First-principles data

1. intermetallic Ba2Bi in I4/mmm: GGA-PBEsol average volume per atom 43.0 Å3/atom
2. NaLi2Bi in Fm-3m: r²SCAN average volume per atom 21.1 Å3/atom
3. niobium dioxide bromide in Pnma: r2SCAN+D4 average volume per atom 17.6 Å3/atom
4. CuZn3RhO5 (copper zinc rhodium oxide) in P3m1: r²SCAN average volume per atom 11.8 Å3/atom
5. half-Heusler LiMgBi in F-43m: r²SCAN average volume per atom 25.9 Å3/atom
6. zirconium orthogermanate in I41/a: r2SCAN+rVV10 average volume per atom 10.4 Å3/atom; vs measured: volume 10.41 Å³/atom (diffraction)
7. Li3TaSe4 in P-43m: r2SCAN+rVV10 average volume per atom 29.6 Å3/atom
8. ClIIr2Te2 in Pmm2: r2SCAN+rVV10 average volume per atom 26.1 Å3/atom
9. Li4FeN2 in Immm: r²SCAN average volume per atom 12.7 Å3/atom
10. Pd5InGe in P4/nmm: r²SCAN average volume per atom 16.1 Å3/atom
11. K3AgCl4 in R3m: r2SCAN+rVV10 average volume per atom 29.2 Å3/atom
12. CuHgAlS3 (copper mercury aluminum sulfide) in Pmm2: HSE average volume per atom 21.0 Å3/atom
13. SrGeTeO6 in P312: HSE average volume per atom 13.5 Å3/atom; vs measured: volume 13.34 Å³/atom (diffraction)
14. BBrSe3Tl4 in R3m: r²SCAN average volume per atom 31.3 Å3/atom
15. CsLuO2 (cesium lutetium oxide) in I-42d: r²SCAN average volume per atom 22.6 Å3/atom
16. Sc2TiN3 (scandium titanium nitride) in P-3m1: r²SCAN average volume per atom 10.6 Å3/atom
17. intermetallic TaPt3 in P21/m: r²SCAN average volume per atom 15.6 Å3/atom; vs measured: volume 15.35 Å³/atom (diffraction)
18. Ir3PtBe4 in Im-3m: r²SCAN average volume per atom 10.9 Å3/atom
19. FIn2N3Zn2 in Pmc21: r2SCAN+rVV10 average volume per atom 14.2 Å3/atom
20. CsLaHg2Cd2 in P-6m2: r²SCAN average volume per atom 34.0 Å3/atom
21. CsAg2AuS2 in C2/m: r2SCAN+rVV10 average volume per atom 28.3 Å3/atom
22. CsGaI4 in I-4: r2SCAN+rVV10 average volume per atom 43.2 Å3/atom
23. intermetallic HgIn in R-3m: r²SCAN average volume per atom 25.9 Å3/atom; vs measured: volume 24.12 Å³/atom (diffraction)
24. intermetallic Y5Ir2Bi in I4/mcm: r²SCAN average volume per atom 26.0 Å3/atom
25. ZnBe2(BO3)2 in P-1: r2SCAN+rVV10 average volume per atom 8.3 Å3/atom
26. CdHg2O6S in P-1: r2SCAN+rVV10 average volume per atom 14.4 Å3/atom; vs measured: volume 14.59 Å³/atom (diffraction)
27. K2ReP2 (potassium rhenium phosphide) in Ibam: r2SCAN+rVV10 average volume per atom 26.9 Å3/atom
28. LaPS in Pnma: HSE average volume per atom 22.5 Å3/atom
29. Y2SiTe in R-3m: r2SCAN+rVV10 average volume per atom 27.3 Å3/atom
30. InS in I4/mmm: r2SCAN+rVV10 average volume per atom 22.0 Å3/atom; vs measured: InS (Pnnm): volume 23.29 Å³/atom (diffraction)
31. HP-LaPdSn: GGA-PBE average volume per atom 24.3 Å3/atom
32. Zr5Sb3Se in P63/mcm: r²SCAN average volume per atom 21.5 Å3/atom